First-principles data

Crystal & Space group & Case & Functional & Remark & Result & lab value \\
\hline
Ti$_{2}$Si$_{2}$MoC$_{5}$ & P3m1 & - & GGA-PBEsol & - & E$_{f}$ 0.09 eV per atom & - \\
BiAt$_{3}$ & R$\bar{3}$ & - & HSE06+D3(BJ) & - & V/N 42.0 A^3/atom & - \\
SrCaCr2O8 & I-4m2 & - & PET-OMAD-S (machine-learned potential) & without LO-TO splitting & highest optical phonon frequency at Γ 924 cm^-1 & - \\
Mg$_{2}$Ni$_{3}$Si Laves phase & - & uniaxially strained by -3% along [0001] & r²SCAN & - & V/N 12.7 A^3/atom & - \\
ZnGa$_{2}$Po$_{4}$ & Aem2 & - & GGA-PBEsol & - & E$_{f}$ -0.13 eV per atom & - \\
SnO2 & Fd-3m & - & GGA-PBEsol & doubtful & harmonic average of the effective mass of holes over crystal directions 3.389 m_e & - \\
SrCuSF & P4/nmm & - & GGA-PBEsol & - & computed minimum direct band gap 1.636 eV & band gap 3.1 eV \\
Li$_{2}$MgI$_{4}$ & Cmmm & - & LAK & - & E$_{f}$ -1.40 eV per atom & - \\
MgIrSn2 & Cmcm & - & vdW-DF2 & - & density of electronic states g(E) within roughly 0.2 eV on either side of the Fermi level 0.406 states/eV per atom & - \\
C4H14I2CoN2O6 & P21/c & - & GGA-PBEsol & - & volumetric mass density 2.389 g/cm^3; mean nearest-neighbor separation 1.196 Å; lattice parameter a 9.600 Å; unit-cell parameter b 7.208 Å; unit-cell edge length c 11.95 Å; lattice parameter β (conventional cell) 123.0 ° & - \\
Ni$_{2}$Ag$_{2}$Sn$_{3}$ & Amm2 & - & r²SCAN & - & V/N 19.1 A^3/atom & - \\
low-temperature monoclinic barium bismuthate & P2$_{1}$/c & (001)-plane biaxial strain: +3%, cell clamped out of plane & HSE & - & computed band gap 0.65 eV & - \\
Si4CSn3 & Pmm2 & - & AM05 & - & density of electronic states g(E) within roughly 0.2 eV on either side of the Fermi level 0.158 states/eV per atom & - \\
Zr$_{4}$MoGa & P4/mcc & - & GGA-PBEsol & - & V/N 20.0 A^3/atom & - \\
Ta$_{3}$Fe$_{5}$ & R32 & - & MACE-MPA-0 (machine-learned potential) & without LO-TO splitting & highest optical phonon frequency at Γ 192 cm^-1 & - \\
Ti2TaCu & I4/mmm & - & WC & - & density of electronic states g(E) within roughly 0.2 eV on either side of the Fermi level 0.879 states/eV per atom & - \\
PdSn$_{4}$ & Ccce & uniaxially strained by +2% along [100] & r²SCAN & doubtful & density of electronic states g(E) within roughly 0.2 eV on either side of the Fermi level 0.380 states/eV per atom & - \\
BaRuO4 & I41/amd & - & PBEsol+DMFT & - & maximum dynamically screened moment of a d shell in the paramagnetic state 1.270 μB; maximum equal-time d-shell moment 1.949 μB & - \\
B35 iron germanide & - & uniaxially strained by +2.4% along [11$\bar{2}$0] & rMS-RPBEl & - & net magnetic moment μ 0.69 μ_B/atom & unstrained FeGe (B20, P213): saturation moment per atom 0.5 μB (bulk, field-saturated helimagnet) \\
CaGaIn & P6$_{3}$/mmc & - & SevenNet-l3i5 (machine-learned potential) & - & lowest ω$_{opt}$(Γ) (< 0 if imaginary) 30.82 cm^-1 & - \\
C10H8Br2Cl2N2Pd & P-1 & at 0.5 GPa & r2SCAN+D3(BJ)-ATM & doubtful & average electron effective mass 7.29 m_e & - \\
CaSr2PdO5 & Immm & on the lattice of BaSr2PdO5 & GGA-PBEsol & - & density of electronic states g(E) within roughly 0.2 eV on either side of the Fermi level 0.416 states/eV per atom & - \\
C$_{6}$H$_{4}$F$_{4}$Cl$_{2}$N$_{2}$ & P$\bar{1}$ & - & rVV10 & - & V/N 12.6 A^3/atom & - \\
Ni3Sb & Pm-3m & - & r²SCAN & - & bulk modulus B$_{0}$ 186 GPa & - \\
Sc$_{4}$S$_{3}$Te$_{3}$ & Cm & - & PET-OMat-S+D3(BJ) (machine-learned potential) & - & bulk modulus B$_{0}$ 38 GPa & - \\
TiMo$_{2}$SiN$_{2}$ & P4mm & - & AM05 & doubtful: it includes the strain energy of another functional's geometry & E$_{f}$ -0.33 eV per atom & - \\
YPtP & P$\bar{6}$m2 & - & r²SCAN & - & θ$_{D}$ from elastic constants 310.5 K & - \\
Mo2CuCo5 & Amm2 & - & r²SCAN & doubtful: a missing or small moment may come from starting with too little spin, or none & density of electronic states g(E) within roughly 0.2 eV on either side of the Fermi level 0.755 states/eV per atom & - \\
K$_{2}$PbF$_{2}$I$_{4}$ & I4/mmm & - & HSE & - & computed minimum direct band gap 1.257 eV; harmonic average of the effective mass of holes over crystal directions 0.811 m_e & - \\
C$_{18}$H$_{10}$Cl$_{2}$O$_{2}$S$_{2}$ & P$\bar{1}$ & under 1 GPa pressure & evGW0@PBEsol & - & computed band gap 2.91 eV & C18H10Cl2O2S2 (P-1) at ambient pressure: optical gap 2.08 eV (295 K, optical spectroscopy) \\
HfZrC$_{2}$ & P6$_{3}$/mmc & - & r²SCAN & - & computed band gap 0.00 eV & - \\
ScAlCl$_{6}$ & - & nanosheet, in-plane ε$_{xx}$ = ε$_{yy}$ = +0.75% & DFT-LDA & - & average electron effective mass 1.63 m_e & - \\